Simulation summary

With PET-OMAD-S (machine-learned potential), we obtain for Ag₅AsBr₂ in R3̄m (under 0.5 GPa pressure) a V/N of 21.8 Å³/atom.
With PET-OMat-S (machine-learned potential), we obtain for Co₃Ag in Pmmm (+1.5% isotropic strain within the (001) plane) a V/N of 12.9 Å³/atom.
With PET-OMAD-S (machine-learned potential), we obtain for Al₂Se₃ (aluminum selenide) in R3 a V/N of 24.3 Å³/atom. Measurements on Al2Se3 (Cc) find a volume of 24.63 Å³/atom (diffraction).
With GFN1-xTB (tight binding), we obtain for WMoS₃Se in P3m1 (under 3 GPa pressure) a V/N of 16.9 Å³/atom.
With DFT (PBEsol), we obtain for Sn₅Ge₃Si₄ in P3m1 a V/N of 26.4 Å³/atom.
With DFT (PBEsol), we obtain for SiC₇ in P4̄3m a V/N of 6.8 Å³/atom.
Calculations on Pb₂ZrHfO₆ in P4mm with DFT (PBE) yield a V/N of 14.7 Å³/atom.
With DFT (PBEsol), we obtain for Na₆S₅O in P3 a V/N of 21.4 Å³/atom.
Calculations on Y₂ScInN₄ in Cm (+2% isotropic strain within the (001) plane) with DFT (PBEsol) yield a V/N of 13.4 Å³/atom.
With rigid-ion Morse (force field), we obtain for tetragonal barium titanate (+0.8% isotropic strain within the (100) plane) (remark: doubtful) a V/N of 12.9 Å³/atom. Measurements on unstrained BaTiO3 (P4mm) find a volume of 12.86 Å³/atom (diffraction).
Calculations on SrAl₂PbO₆ in I4̄2m with r2SCAN meta-GGA yield a V/N of 10.6 Å³/atom.
Calculations on Cr6FeNi in Pm-3 with DFT (PBE) yield a V/N of 11.4 Å³/atom.
Calculations on Al₃SbAs₂ in P3m1 (-4.5% isotropic strain within the (0001) plane) with PBEsol+D3 yield a V/N of 23.0 Å³/atom.
Calculations on AgNiSeTe in R3m (under 12 GPa pressure) with PET-OMat-S (machine-learned potential) yield a V/N of 17.8 Å³/atom.
Calculations on Sc₂Nb₂AuAg in P1̄ (ordered variant in C2/m) with DFT (PBE) yield a V/N of 19.5 Å³/atom.
Calculations on SiC₃ in Pmm2 with DFT-LDA yield a V/N of 11.2 Å³/atom.
Calculations on Hf₃Nb₅N₈ in Fmm2 (-1.5% isotropic strain within the (001) plane) with DFT (PBEsol) yield a V/N of 10.5 Å³/atom.
With PET-MAD-S 1.6 (machine-learned potential), we obtain for ordered Hf₀.₈Zr₀.₂N in I4/mmm a V/N of 11.7 Å³/atom.
Calculations on TiNbCu4Al2 in Pmm2 with DFT (PBEsol) yield a V/N of 13.7 Å³/atom.
Calculations on Hf₂Ti₂CN in Pm with DFT (PBE) yield a V/N of 14.4 Å³/atom.
Calculations on HfTiRu2O8 in P2/m (+1.2% uniaxial strain along [100]) with r2SCAN meta-GGA yield a V/N of 11.1 Å³/atom.
With DFT (PBE), we obtain for MnPtNi₂ in Pmm2 a V/N of 12.7 Å³/atom.
With PET-MAD-S 1.6 (machine-learned potential), we obtain for ordered Si₃.₅Ge₁.₅C₂ in R3m a V/N of 14.2 Å³/atom.
With r2SCAN meta-GGA, we obtain for NbAs (niobium arsenide) in I4₁md a V/N of 17.6 Å³/atom. As measured, it has a volume of 17.39 Å³/atom (diffraction).
Calculations on Sb₂Se₂Te in R3̄m with PBE+D3(BJ) yield a V/N of 27.9 Å³/atom. When Sb2Se2Te (R3m) is measured, the volume is 28.79 Å³/atom (diffraction).
With PET-OMAD-S+D3(BJ) (machine-learned potential), we obtain for ordered NaBr₀.₇₅Cl₀.₂₅ in Pm3̄m a V/N of 23.7 Å³/atom.
With SevenNet-0 (machine-learned potential), we obtain for 6H-germanium carbide (P63mc configuration 2 prior to optimization) a V/N of 12.2 Å³/atom.
With PET-OMat-S (machine-learned potential), we obtain for CuAlS₂ (copper aluminum disulfide) in R3m a V/N of 18.9 Å³/atom. Experimentally, CuAlS2 (I-42d) has a volume of 18.38 Å³/atom (diffraction).
Calculations on GaAlO₃ in I4/mcm with MACE-MPA-0 (machine-learned potential) yield a V/N of 9.6 Å³/atom.
Calculations on wurtzite indium arsenide in P6₃mc (-0.5% isotropic strain within the (112̄0) plane) with PET-OMat-S (machine-learned potential) yield a V/N of 29.5 Å³/atom. When unstrained InAs (F-43m) is measured, the volume is 27.79 Å³/atom (diffraction).
Calculations on Hg₄S₂SeTe in Pmmm with r2SCAN meta-GGA yield a V/N of 23.7 Å³/atom.
Calculations on Lu2Sn2O7 in C2/m with DFT (PBE) yield a V/N of 16.0 Å³/atom.